Calculated properties

Within PBEsol, Fe3Sn2 (R-3m) (+1.5% biaxial strain in the (0001) plane) is found to have a magnetization M of 1.20 μB/atom. In the lab, Fe3Sn2 (R-3m) shows a net moment of 1.26 μB/atom (roughly, at 5 K, by magnetometry, on a single crystal). Within r2SCAN+rVV10, Ta5WFe4 (P4/mmm) (at 3 GPa) is found to have a magnetization M of 0.40 μB/atom. Within HSE06, Co5Al4Ge (P4/mmm) is found to have a magnetization M of 0.26 μB/atom. Co7Ni5 (Pmm2) was studied in HSE06, where its magnetization M equals 1.47 μB/atom. Ba4TiRuO8 (Cmmm) (on the lattice of Sr4TiRuO8) was studied in r2SCAN, where its magnetization M equals 0.14 μB/atom. Within PBEsol, K2BaMnV2O8 (P-3m1) (-2% biaxial strain in the (11-20) plane) is found to have a magnetization M of 0.36 μB/atom. Within PBEsol, Cr2Ni2AgAu3 (Fmmm) is found to have a magnetization M of 1.02 μB/atom. Within N12, IrCo6Pt5 (Cmmm) is found to have a magnetization M of 1.09 μB/atom. Hf5Mn4Ru (P4/mmm) was studied in HISS (remark: doubtful: it relaxed to a cell whose proportions differ from the given one's by over 8%), where its magnetization M equals 0.83 μB/atom. O'3-NaNiO2 (C2/m) (+1.5% biaxial strain in the (001) plane, other dimensions held) was studied in r2SCAN, where its magnetization M equals 0.25 μB/atom. Within mBEEF, Sr2CuWO6 (C2/m) is found to have a magnetization M of 0.10 μB/atom. Fe3CoPt2 (P2/m) was studied in LDA, where its magnetization M equals 1.77 μB/atom. NdNi4Si (Cmmm) was studied in MS-PBEl, where its magnetization M equals 0.51 μB/atom. Gd2Si2O7 (C2/m) was studied in r2SCAN, where its magnetization M equals 1.27 μB/atom. Cr5Ir (P4/mmm) (at 4 GPa) was studied in SCAN+rVV10 (remark: doubtful), where its magnetization M equals 0.45 μB/atom. AgCrP2S6 (P2/c) (+1.2% uniaxial strain along [001]) was studied in r2SCAN+rVV10 (remark: not the ground state), where its magnetization M equals 0.30 μB/atom. CrPt (Pmma) was studied in LDA, where its magnetization M equals 0.00 μB/atom. Within AM05, FeIr2 (P-3m1) (spins up-up-down) is found to have a magnetization M of 0.18 μB/atom. VZnGa (P63/mmc) (at 1.5 GPa) was studied in PBEsol+SOC, where its magnetization M equals 0.34 μB/atom. VPt2S6 (R-3) (spins alternating (10-10) planes) was studied in r2SCAN+rVV10, where its magnetization M equals 0.00 μB/atom. MnFe5Ga4 (P4/mmm) was studied in PBEsol+SOC, where its magnetization M equals 0.44 μB/atom. Within PBEsol, MnFeCoNi (R3m) is found to have a magnetization M of 0.83 μB/atom. As measured, MnFeCoNi (fcc, Fm-3m) has a saturation moment per atom of 0.19 μB (as-cast, not at 0 K). Sr2ZrIrO6 (C2/m) (at 2 GPa) was studied in LDA, where its magnetization M equals 0.00 μB/atom. Within mBEEF, TbPtC2 (Amm2) (-1% uniaxial strain along [100]) is found to have a magnetization M of 1.44 μB/atom.